Calculated properties

r2SCAN run on Mg2ZrPbO6 (space group R3) finished: elastic constant C33 = 222.2 GPa, elastic constant C44 = 80.52 GPa, VRH Poisson's ratio = 0.273, longitudinal sound speed in the polycrystalline material = 6.394 km/s, transverse sound velocity vt of the polycrystalline aggregate = 3.573 km/s, Debye temperature derived from elastic moduli = 520.8 K
PET-MAD-S 1.6 (machine-learned potential) run on hexagonal MgNb₂B₆ (magnesium niobium boride) (space group P6/mmm, #191) finished: formation energy from the elements = -0.61 eV atom⁻¹
PBEsol run on tetragonal GaLiGeSe₄ (space group I-4, #82) finished: formation energy from the elements = -0.61 eV atom⁻¹
TPSS run on tetragonal intermetallic ScPt₅In₂ (space group I4/mmm, #139), +1.5% biaxial strain in the (001) plane finished: near-Fermi-level density of states (DOS, window half-width ≈ 0.2 eV) = 0.270 states/eV per atom
rev-vdW-DF2 run on rhombohedral Ga₂Se₂S (space group R3m, #160) finished: VRH Poisson's ratio = 0.290
HSE06 run on TiMo15 (space group Pm-3m) finished: shear modulus (VRH average) = 131.0 GPa, VRH Young's modulus = 339.9 GPa, elastic constant C11 = 531.4 GPa, elastic constant C12 = 153.0 GPa, elastic constant C44 = 102.1 GPa, VRH Poisson's ratio = 0.297
r²SCAN+D3(BJ) run on C5H10N2Te2 (space group C2/c), at 2 GPa finished: directionally averaged hole effective mass (harmonic mean) = 0.828 m_0
MVS run on trigonal intermetallic Ti₃Al₂Cu (space group P-3m1, #164) finished: near-Fermi-level density of states (DOS, window half-width ≈ 0.2 eV) = 0.752 states/eV per atom
SevenNet-0 (machine-learned potential) run on cubic Al₄Rh₄Ir₄CdLi₃ (space group P-43m, #215) finished: shear modulus (VRH average) = 57.73 GPa, VRH Young's modulus = 157.4 GPa, elastic constant C11 = 243.7 GPa, elastic constant C12 = 166.0 GPa, elastic constant C44 = 75.27 GPa, VRH Poisson's ratio = 0.363
PBEsol+DMFT run on trigonal intermetallic W₂Ru₇Co (space group P3m1, #156), +6.75% shear strain between [1-100] and [0001] finished: largest screened d-shell local moment in the paramagnetic phase = 0.357 μ_B, largest instantaneous d-shell moment m_inst = 1.579 μ_B, quasiparticle mass enhancement 1/Z = 1.260
r2SCAN run on Ti₂SiC MAX phase finished: volumetric mass density = 4.374 g/cm3, mean nearest-neighbour (NN) spacing = 2.259 angstrom, lattice constant a = 3.051 angstrom, cell parameter along the c axis = 12.79 angstrom, Ti-site bond length averaged over the 3 nearest neighbours = 2.119 angstrom; vs lab value: a = 3.047, c = 12.804 Å (powder XRD)
rev-vdW-DF2 run on orthorhombic Mo₂Nb₄Si₃Ge (space group Immm, #71) (remark: doubtful: it includes the strain energy of another functional's geometry) finished: formation energy from the elements = -0.43 eV atom⁻¹
r2SCAN run on tetragonal TiZrHfSiS₈ (space group I-4, #82) finished: calculated minimum direct band gap = 0.881 eV
r2SCAN run on Sn4Ge3Si3 (space group Imm2) finished: near-Fermi-level density of states (DOS, window half-width ≈ 0.2 eV) = 0.029 states/eV per atom
PBEsol run on orthorhombic Au₂CdSnS₄ (gold cadmium tin sulfide) (space group Pmn2₁, #31), on the lattice of Au2CdGeS4 finished: directionally averaged hole effective mass (harmonic mean) = 0.732 m_0
r2SCAN run on Mg5ZnS2Te4 (space group Cm) finished: calculated minimum direct band gap = 2.333 eV
PBEsol run on rhombohedral intermetallic Mg₂AuCu₃ (space group R-3m, #166) finished: formation energy from the elements = -0.24 eV atom⁻¹
PBEsol run on rock salt CdSe, +0.75% uniaxial strain along [001] finished: cell volume per atom = 22.3 Å3/atom; vs lab value: unstrained CdSe (P63mc): volume 28.05 Å³/atom (diffraction)
PBEsol run on orthorhombic intermetallic Ni₃AgCuGa₃ (space group Pmm2, #25), -1.5% biaxial strain in the (100) plane finished: cell volume per atom = 12.7 Å3/atom
HSE06+D3 run on monoclinic H₃PO₄ (space group Cm, #8), at 1 GPa finished: calculated minimum direct band gap = 8.251 eV
HSE06 run on monoclinic WO₃ (space group P2₁/c, #14), +1% biaxial strain in the (010) plane (remark: doubtful) finished: directionally averaged hole effective mass (harmonic mean) = 1.641 m_0
r²SCAN+D3(BJ)-ATM+SOC run on triclinic C₁₂H₁₂N₂Te₂ (space group P-1, #2), at 3 GPa finished: cell volume per atom = 9.7 Å3/atom; vs lab value: C12H12N2Te2 (P-1) at ambient pressure: volume 11.63 Å³/atom (93 K, diffraction)
GFN1-xTB (tight binding) run on Ge3Si4C3 (space group R3m), at 3 GPa finished: calculated energy gap = 0.00 eV
PBEsol run on monoclinic K₂Na₄I₅Cl (space group C2/m, #12), on the lattice of Na4Ag2I5Cl finished: directionally averaged hole effective mass (harmonic mean) = 0.735 m_0
PET-MAD-S 1.6+D3(BJ) (machine-learned potential) run on C14H4F6N4 (space group P-1) finished: compression modulus = 10 GPa
rSCAN run on rhombohedral BaSnO₃ (barium tin oxide) (space group R-3, #148), at 20 GPa finished: calculated energy gap = 3.94 eV; vs lab value: BaSnO3 (perovskite, Pm-3m) at ambient pressure: band gap 3.1 eV
AM05 run on Ni5Sn (space group R32), spins ferromagnetic finished: near-Fermi-level density of states (DOS, window half-width ≈ 0.4 eV) = 1.523 states/eV per atom, highest spin magnetic moment among all atomic sites = 0.004 μ_B
HSE06 run on LaW2SiGeC (space group P4mm) finished: compression modulus = 188 GPa
LDA run on MnGeSe4 (space group P2/m), spins alternating (001) planes (remark: doubtful: it includes the strain energy of another functional's geometry) finished: energy relative to the FM-initialized state = 8.92 meV per Mn atom
PBEsol run on tetragonal V₅Se₄ (vanadium selenide) (space group I4/m, #87) finished: compression modulus = 127 GPa
r2SCAN run on rhombohedral Ti₈SiC₃ (space group R-3m, #166), +2.4% biaxial strain in the (10-10) plane, other dimensions held finished: calculated energy gap = 0.00 eV
rMS-RPBEl run on tetragonal intermetallic ZrFe₂In₅ (space group I4/mmm, #139) finished: near-Fermi-level density of states (DOS, window half-width ≈ 0.2 eV) = 0.611 states/eV per atom, spin polarisation near the Fermi level = -59.52 %, highest spin magnetic moment among all atomic sites = 2.516 μ_B